Calculated properties

HSEsol predicts that WV2O6 [#136] has a density of states N(E) averaged over approximately E_F ± 0.4 eV of 0.001 states/eV per atom and a largest local magnetic moment (spin contribution) of 1.623 μ_B. In the lab, it shows an ordered moment of 0.9 μB (for V, neutron powder diffraction).
PBEsol predicts that Mg4RhGa [#140] has a density of states N(E) averaged over approximately E_F ± 0.4 eV of 0.385 states/eV per atom.
rev-vdW-DF2 predicts that YNiIn [P31m] has a density of states N(E) averaged over approximately E_F ± 0.4 eV of 0.713 states/eV per atom.
HSE06 predicts that Lu_{Y} in MgYCu [#189] (16.7% Lu-doped) has a density of states N(E) averaged over approximately E_F ± 0.4 eV of 0.663 states/eV per atom.
LDA gives Ag_{Pt} in moncheite (platinum ditelluride) (1 out of 9) a density of states N(E) averaged over approximately E_F ± 0.4 eV of 0.425 states/eV per atom.
r²SCAN gives Li_{Ni} (site 1 of 2) in Ni3Au [#139] (4.17% Li-doped) a density of states N(E) averaged over approximately E_F ± 0.4 eV of 1.120 states/eV per atom, a spin polarisation near the Fermi level of -72.06 % and a largest local magnetic moment (spin contribution) of 0.712 μ_B.
HSE06 predicts that Bi_{Sb} (site 2 of 4) in ordered In0.6Ga0.4P0.2Sb0.8 [#160] (1 out of 16) has a density of states N(E) averaged over approximately E_F ± 0.4 eV of 0.056 states/eV per atom.
r²SCAN gives Ag_{Ti} in α-TiCr2 (25% Ag-doped) a density of states N(E) averaged over approximately E_F ± 0.4 eV of 0.968 states/eV per atom.
TM gives Mg8Pd2Sn3 [Cmmm] a density of states N(E) averaged over approximately E_F ± 0.4 eV of 0.328 states/eV per atom.
PBEsol predicts that ordered Ba0.5Sr1.5LaO3 [#5] has a density of states N(E) averaged over approximately E_F ± 0.4 eV of 0.260 states/eV per atom and a Ba2LaO3–Sr2LaO3 mixing energy (Immm endmembers as reference) of 5.531 meV per atom.
r²SCAN predicts that Sc_{La}⁰ in LaScAl2 [#225] (supercell of 64 atoms) has a density of states N(E) averaged over approximately E_F ± 0.4 eV of 0.470 states/eV per atom.
r²SCAN-L predicts that Se_{S} (4-fold site) in MgTi4S8 [#166] (3.12% Se-doped) has a density of states N(E) averaged over approximately E_F ± 0.4 eV of 0.508 states/eV per atom.
r²SCAN predicts that V_{Cu}⁰ (site 4 of 4) in AuCu7Sn8 [#164] (supercell of 48 atoms) has a density of states N(E) averaged over approximately E_F ± 0.4 eV of 0.325 states/eV per atom.
HSE12 gives Ir_{Ni}⁰ (5-fold site) in La2Ni3IrGe4 [#99] (supercell of 30 atoms) a density of states N(E) averaged over approximately E_F ± 0.4 eV of 0.413 states/eV per atom.
vdW-DF2 predicts that Ti_{Ta} in TaPd2 [#71] (1 out of 9) has a density of states N(E) averaged over approximately E_F ± 0.4 eV of 0.676 states/eV per atom.
PBEsol predicts that Zn_{Ru}⁰ (next to 6 Ru, 6 Si and 2 Zn) in Ru6ZnSi5 [#12] (supercell of 24 atoms) has a density of states N(E) averaged over approximately E_F ± 0.4 eV of 0.258 states/eV per atom.
PBEsol gives W substituting for Ti in Ti2VAu [P42/mmc] (1 in 16) a density of states N(E) averaged over approximately E_F ± 0.4 eV of 1.043 states/eV per atom.
r²SCAN gives Ba_{La} (next to 4 Pd and 8 Si) in La2PdSi3 [#69] (1 out of 8) a density of states N(E) averaged over approximately E_F ± 0.4 eV of 0.424 states/eV per atom.
LDA predicts that Sn substituting for Ga in HfFeCoGa [F-43m] (1 in 8) has a density of states N(E) averaged over approximately E_F ± 0.4 eV of 0.594 states/eV per atom.
HSE06 gives ordered Zr0.5Ti0.5Fe [#123] (remark: doubtful) a density of states N(E) averaged over approximately E_F ± 0.4 eV of 0.173 states/eV per atom.
r²SCAN gives Pt_{Pd} in NbPdSi [#62] (1 out of 8) a density of states N(E) averaged over approximately E_F ± 0.4 eV of 0.524 states/eV per atom.
LDA gives Sn4SbAs2 [#121] a density of states N(E) averaged over approximately E_F ± 0.4 eV of 0.349 states/eV per atom.
vdW-DF-C09 predicts that Sb_{Si} in Li4Pt3Si [#155] (1 out of 4) has a density of states N(E) averaged over approximately E_F ± 0.4 eV of 0.265 states/eV per atom.
HSE06 gives V_{As}⁰ in YScAsSe [#160] (supercell of 28 atoms) a density of states N(E) averaged over approximately E_F ± 0.4 eV of 0.437 states/eV per atom.
r²SCAN gives Zr_{i}⁰ in ordered Hf0.5Zr1.5N [#164] (supercell of 36 atoms) a density of states N(E) averaged over approximately E_F ± 0.4 eV of 0.596 states/eV per atom.
HSE06 gives Li substituting for Ti (12-fold site) in Ti5Se4 [I4/m] (6.67% Li) a density of states N(E) averaged over approximately E_F ± 0.4 eV of 0.454 states/eV per atom.
r²SCAN gives Pt_{Ni} (next to 6 Fe, 4 Mn and 4 Ni) in MnFe3Ni2 [#99] (25% Pt-doped) (remark: doubtful: it relaxed to a cell whose proportions differ from the given one's by over 8%) a density of states N(E) averaged over approximately E_F ± 0.4 eV of 0.709 states/eV per atom, a spin polarisation near the Fermi level of -64.63 %, a total spin magnetic moment of the cell of 28.07 μ_B and a largest local magnetic moment (spin contribution) of 3.746 μ_B.
LDA predicts that Mg2Ni3Si [#166] has a density of states N(E) averaged over approximately E_F ± 0.4 eV of 0.429 states/eV per atom.
r²SCAN+rVV10 gives N_{O} (next to 1 Ru) in K2NiF4-type SRO214 (1 out of 20) a density of states N(E) averaged over approximately E_F ± 0.4 eV of 0.503 states/eV per atom.
HSE06 predicts that Ta_{Nb} (site 1 of 2) in ZrNb2WN4 [#156] (1 out of 8) has a density of states N(E) averaged over approximately E_F ± 0.4 eV of 0.248 states/eV per atom.
PBEsol gives Zn substituting for Ga (10-fold site) in CaAg6Ga4 [P-6m2] (12.5% Zn) a density of states N(E) averaged over approximately E_F ± 0.4 eV of 0.355 states/eV per atom.
r²SCAN gives As_{Ge} in Cu2Sb-type manganese aluminum germanide [#129] (1 out of 8) a density of states N(E) averaged over approximately E_F ± 0.4 eV of 0.362 states/eV per atom, a spin polarisation near the Fermi level of 27.43 %, a total spin magnetic moment of the cell of 20.34 μ_B and a largest local magnetic moment (spin contribution) of 2.878 μ_B.